First-principles data

monoclinic LaLuO3 [P2/c, no. 13]
functional: SevenNet-0 (machine-learned potential)
atomic volume: 15 Å³ per atom

monoclinic C28H16N2 [C2/c, no. 15], under an applied pressure of 3 GPa
functional: rVV10
atomic volume: 9 Å³ per atom
experiment: C28H16N2 (C2/c) at ambient pressure: volume 10.38 Å³/atom (190 K, diffraction)

hollandite TiO2 [I4/m, no. 87]
functional: PET-OMAD-S (machine-learned potential)
atomic volume: 13 Å³ per atom
experiment: TiO2 (P42/mnm): volume 10.41 Å³/atom (diffraction)

monoclinic MgCdZn2TeSe3 [Pm, no. 6]
functional: DFT-HSE06
atomic volume: 27 Å³ per atom

trigonal Mg2BeCd3Te6 [P3m1, no. 156], ε_biax = -1.5% in the (0001) plane
functional: DFT-PBEsol
atomic volume: 31 Å³ per atom

VSe [P63/mmc], -2.4% biaxial strain in the (10-10) plane
functional: MACE-MPA-0 (machine-learned potential)
remark: not the ground state
atomic volume: 18 Å³ per atom
experiment: unstrained VSe (P63/mmc): volume 16.59 Å³/atom (diffraction)

C5H8Te3 [C2/c], at 6 GPa
functional: r²SCAN+D3(BJ)
atomic volume: 11 Å³ per atom

cubic Ag3TlZrS4 [P-43m, no. 215], ε_biax = -1% in the (001) plane
functional: SevenNet-l3i5 (machine-learned potential)
atomic volume: 28 Å³ per atom

monoclinic Na2AgBiS4 [P2, no. 3]
functional: DFT-PBEsol
atomic volume: 21 Å³ per atom

Sn2Pt3S4Se6 [P3m1]
functional: rev-vdW-DF2
atomic volume: 22 Å³ per atom

rhombohedral Sr3Ta2O8 [R-3m, no. 166]
functional: DFT-PBEsol
atomic volume: 16 Å³ per atom

Ca2Al2Te5 [P-3m1]
functional: PBEsol+D3(BJ)
atomic volume: 31 Å³ per atom